DFT results

Formula & Space group & Case & Theory & Remark & Calculated minimum vertical band gap [eV] & measured \\
\hline
chalcopyrite CuAlSe$_{2}$ & - & - & HSE06 & - & 2.255 & band gap = 2.67 eV (chalcopyrite) \\
10H-ZnS & P63mc & started as P63mc (form 1) & PBE0@PBE & - & 4.177 & ZnS (sphalerite, F-43m): band gap = 3.6 eV (at Γ) \\
tantalum niobium oxide TaNbO$_{5}$ & Pmc2$_{1}$ & biaxially strained by -2.25% in the (001) plane & GLLB-SC & - & 5.238 & - \\
coesite (SiO$_{2}$) & - & biaxially strained by -1.5% in the (001) plane & HSE06@PBE & - & 7.971 & unstrained SiO2 (P42/mnm): optical gap = 8.75 eV (single crystal, 290 K, optical absorption threshold) \\
hafnium titanium sulfide HfTiS$_{4}$ & P2/m & - & PBE & doubtful: the gap is so narrow that the bands may be crossed or inverted & 0.318 & - \\
ZnTe & P63mc & - & HSE06@PBE & - & 1.937 & ZnTe (F-43m): band gap = 2.3 eV (300 K) \\
AlB$_{3}$N$_{2}$P$_{2}$ & Cm & - & rev-vdW-DF2 & - & 0.858 & - \\
Pb2ZrGeO6 & Amm2 & - & LDA & - & 2.295 & - \\
SiGe & I-4m2 & - & HSE06 & - & 1.204 & - \\
Cd6SeSTe4 & P3 & +2.4% uniaxial strain along [1-100], other dimensions held & PBE0@PBE & - & 1.734 & - \\
TiSi$_{2}$O$_{6}$ & C2 & - & r2SCAN & - & 4.830 & - \\
Mg2GeO2Se2 & Cm & -4.5% uniaxial strain along [010] & HSE06@PBE & - & 1.476 & - \\